MoTi (Pm-3m) by GGA-PBE → density of states within about 0.4 eV of the Fermi level 1.436 states/eV per atom
HfZrGeTiO₈ (P2) by LDA+U → mean electron effective mass 1.09 m_e
wurtzite InP (P63mc) by GGA-PBE → calculated smallest direct gap 1.002 eV; vs experiment: InP (P63mc): band gap = 1.42 eV (nanostructure, 300 K, photoluminescence)
BaPd₂PSb (Cm) by PET-OMAD-S (machine-learned potential) → volume 22.4 Å³/atom
Ru₂Si (Pnma), (001) slab, 14.8 Å film by GGA-PBEsol → surface energy 2.69 J/m2
TiSnSe₄ (Imma), (110) slab, 10.4 Å film by GGA-PBEsol → ionization energy 5.73 eV
Al3GaN2P2 (P3m1) by PET-OMAD-S (machine-learned potential) → elastic constant C44 37.93 GPa, highest zone-centre vibration of the computed cell 674.1 cm⁻¹
YScInN₃ (Imm2), (010) slab, 9.4 Å film by DFT-LDA (remark: doubtful: it includes the strain energy of another functional's geometry) → surface energy 1.19 J/m2
cassiterite (tin dioxide), (001) slab, 9.7 Å film by revPBE+D3(BJ) → ionization energy 6.33 eV; vs experiment: SnO2 (rutile, P42/mnm): ionisation energy = 8.5 eV
YB₆ (yttrium hexaboride) (Pm-3m), (111) slab, 4.7 Å film by r²SCAN → surface energy 1.58 J/m2
K₂TiF₆ (potassium hexafluorotitanate) (P-3m1) by SCAN → calculated band gap 5.37 eV
SnMgTiTe₄ (R3m) by rev-vdW-DF2 → net magnetic moment 0.05 μB/atom
Mg₅Zn₂O₇ (C2/m), neutral V_O (next to 3 Mg and 3 Zn), 56-atom cell, from the pure elements by vdW-DF-cx (remark: doubtful: it includes the strain energy of another functional's geometry) → formation energy 5.72 eV
Bi₇AsSe₄ (P3m1) by GGA-PBE (remark: doubtful) → density of states within about 0.4 eV of the Fermi level 0.446 states/eV per atom
Zn2STe (R3m), Br substituting for Te, 1 in 7 by GGA-PBEsol → lattice constant a 4.052 Å, lattice constant c 19.87 Å, mean distance from the doped site to its 4 nearest neighbours 2.691 Å, change in volume per atom 0.686 %
ordered InSb₀.₅As₀.₅ (P-4m2) by DFT-LDA → highest zone-centre vibration of the computed cell 205.0 cm⁻¹, energy of mixing from InAs and InSb in the F-43m structure 21.30 meV/atom